Computed values

[GGA-PBE] Cs2NaGdCl6 double perovskite: volume per atom = 32.9 A^3/atom
[r²SCAN] D03 V3Al: volume per atom = 14.2 A^3/atom
[r²SCAN+U] MnTaNbO6 (space group P42nm, No. 102): volume per atom = 11.8 A^3/atom
[r²SCAN+U] BaMn(TeO3)2 (space group R-3, No. 148): volume per atom = 17.0 A^3/atom
[r²SCAN+U] FePO4 (space group C2221, No. 20): volume per atom = 15.4 A^3/atom [measured: FePO4 (P3121): volume = 13.73 Å³/atom (diffraction)]
[GGA-PBE] SrSiH6 (space group C2/c): volume per atom = 9.9 A^3/atom
[r²SCAN] K2Ga3 (space group I4/mmm): volume per atom = 27.3 A^3/atom
[r²SCAN+U] Li10Fe9O19 (space group C2/m, No. 12): volume per atom = 8.9 A^3/atom
[GGA-PBEsol] Sc3Fe2Si3 (space group Cmcm, No. 63): volume per atom = 15.3 A^3/atom
[HSEsol] rhombohedral CsGeCl3: volume per atom = 34.5 A^3/atom
[r²SCAN] LiCrTe2 (space group Fd-3m): volume per atom = 23.6 A^3/atom
[GGA-PBE] Li2BaTe2 (space group I4/mmm, No. 139): volume per atom = 28.8 A^3/atom